Computed values

Al$_2$MgO$_4$ spinel (space group Fd$\bar{3}$m) was studied in r2SCAN, where its volume equals 9.4 Å³/atom. Experimentally, Al2MgO4 (Fd-3m) has a volume of 9.45 Å³/atom (diffraction).
Within r2SCAN0, Ag$_2$KS$_3$Sb (space group P$\bar{1}$) is found to have a volume of 25.2 Å³/atom. In the lab, Ag2KS3Sb (P-1) shows a volume of 24.70 Å³/atom (293 K, diffraction).
Within rev-vdW-DF2, α-BeCl2 (space group Ibam) is found to have a volume of 21.9 Å³/atom. In experiments on BeCl2 (Ibam), the volume is 22.58 Å³/atom (diffraction).
B$_4$Mg (space group Pnma) was studied in revPBE+D3, where its volume equals 8.6 Å³/atom. As measured, B4Mg (Pnma) has a volume of 9.04 Å³/atom (diffraction).
Within vdW-DF-cx, Br$_9$Cs$_3$Sb$_2$ (space group P$\bar{3}$m1) is found to have a volume of 36.8 Å³/atom. As measured, Br9Cs3Sb2 (P-3m1) has a volume of 37.80 Å³/atom (diffraction).
YCrO4 (space group I41/amd) was studied in HSEsol, where its volume equals 12.8 Å³/atom. In the lab, it shows a volume of 13.17 Å³/atom (diffraction).
Ca4GdO(BO3)3 (space group Cm) was studied in AM05, where its volume equals 12.5 Å³/atom. In the lab, it shows a volume of 12.49 Å³/atom (diffraction).
Within vdW-DF-cx, L10 FePt (space group P4/mmm) is found to have a volume of 13.5 Å³/atom. Experimentally, FePt (P4/mmm) has a volume of 13.80 Å³/atom (diffraction).
NbN (space group Fm-3m) was studied in r2SCAN-L, where its volume equals 10.8 Å³/atom. In the lab, it shows a volume of 10.50 Å³/atom (diffraction).
Within HSEsol, BrInSb$_2$Se$_4$ (space group C2/m) is found to have a volume of 27.1 Å³/atom. As measured, it has a volume of 27.35 Å³/atom (293 K, diffraction).
Nd3Te4 (space group I-43d) was studied in BEEF-vdW, where its volume equals 31.6 Å³/atom. As measured, Nd3Te4 (I-43d) has a volume of 29.95 Å³/atom (diffraction).
Within PBE0, O$_3$PrSc (space group Pnma) is found to have a volume of 13.1 Å³/atom. Experiment gives it a volume of 13.01 Å³/atom (298 K, diffraction).
Within PBE+D3, half-Heusler ZrCoSb (space group F-43m) is found to have a volume of 18.3 Å³/atom.
Within LDA, RbSb (space group P212121) is found to have a volume of 39.2 Å³/atom. Experimentally, it has a volume of 42.17 Å³/atom (diffraction).
Within optB88-vdW, OsAl2 (space group I4/mmm) is found to have a volume of 14.1 Å³/atom.
Within SCAN, Ga$_2$S$_5$Sn$_2$ (space group Pna2$_1$) is found to have a volume of 23.9 Å³/atom. Experiment gives Ga2S5Sn2 (Pna21) a volume of 23.33 Å³/atom (diffraction).
Within revTPSS, bcc K is found to have a volume of 75.3 Å³/atom. Experiment gives K (Im-3m) a volume of 72.23 Å³/atom (78 K, diffraction).
Within r2SCAN+rVV10, Cl$_3$Ta (space group C2/m) is found to have a volume of 23.0 Å³/atom. Experimentally, Cl3Ta (Fd-3m) has a volume of 41.17 Å³/atom (diffraction).
Ba2GdNbO6 (space group I4/m) was studied in HSE06+D3, where its volume equals 14.9 Å³/atom. As measured, it has a volume of 15.33 Å³/atom (diffraction).
perovskite KNiF3 (space group Pm-3m) was studied in revTPSS, where its volume equals 13.0 Å³/atom.
D022 Al$_3$V was studied in BEEF-vdW, where its volume equals 14.7 Å³/atom.
Within BLYP, B2 RhSc (space group Pm$\bar{3}$m) is found to have a volume of 17.5 Å³/atom. When RhSc (Pm-3m) is measured, the volume is 16.45 Å³/atom (diffraction).
Within vdW-DF2, Sn$_3$Zr$_5$ (space group P6$_3$/mcm) is found to have a volume of 24.3 Å³/atom.
Sc3CrO6 (space group R-3) was studied in r2SCAN+D3, where its volume equals 11.2 Å³/atom.